Calculated properties

Task: estimate the vdW-DF-cx result for PdS [R-3m].
Answer: volume 17.0 Å³/atom
Measurements on PdS (P42/m) find a volume of 17.07 Å³/atom (diffraction).

Task: estimate the DFT-HSE06 result for orthorhombic Ba$_4$MgSi$_2$N$_6$ [#70].
Answer: calculated band gap 2.59 eV

Task: estimate the DFT-r2SCAN result for monoclinic ZnGeAsP [#9].
Answer: volume 21.2 Å³/atom

Task: estimate the r²SCAN+DMFT at 600 K with a fixed double counting, paramagnetic result for Co2FeSi [Fm-3m] (double counting: fixed, kelvin: 600).
Answer: paramagnet's gap by DMFT 0.0 eV, paramagnet's largest lasting local moment along one axis by DMFT 2.46 μB and largest instantaneous local moment along one axis by DMFT 2.69 μB

Q: What does r²SCAN+rVV10 give for wurtzite-derived beryllium silicon nitride?
A: The density is 3.25 g/cm³, the energy above competing phases is -152 meV/atom and the cohesive energy is 6.02 eV/atom.
Experiment gives BeSiN2 (Pna21) a density of 3.24 g/cm³ (298 K, X-ray).

Task: estimate the DFT-HSE06 result for spinel cadmium indium selenide.
Answer: calculated least direct gap 1.28 eV and calculated band gap with spin-orbit coupling 1.08 eV
In experiments on CdIn2Se4 (P-42m), the band gap is 1.55 eV (photocurrent spectral response in a photoelectrochemical cell). In experiments on CdIn2Se4 (pseudocubic, P-42m), the smallest direct gap is 1.72 eV (300 K, optical).

Q: What does DFT-r2SCAN give for trigonal Ir-Pd compound Ir$_2$Pd [#164]?
A: The net magnetic moment is 0.00 μB/atom.

Task: estimate the r²SCANh result for monoclinic Ca$_8$Ti$_{15}$SiO$_{40}$ [#8].
Answer: calculated band gap 4.05 eV

Task: estimate the r²SCANh result for triclinic Zn$_{15}$SnSi$_8$O$_{32}$ [#1].
Answer: volume 12.6 Å³/atom

Task: estimate the r²SCAN+rVV10 result for rhombohedral Tl$_2$BaSe$_2$ (thallium barium selenide) [#166].
Answer: net magnetic moment 0.00 μB/atom

Q: What does r²SCAN+rVV10 give for half-Heusler ZrPtSn?
A: The net magnetic moment is 0.00 μB/atom.

Q: What does DFT-r2SCAN give for tetragonal Cu-Ag compound Cu$_7$Ag$_3$ [#123]?
A: The shear modulus is 28 GPa and the Young's modulus is 80 GPa.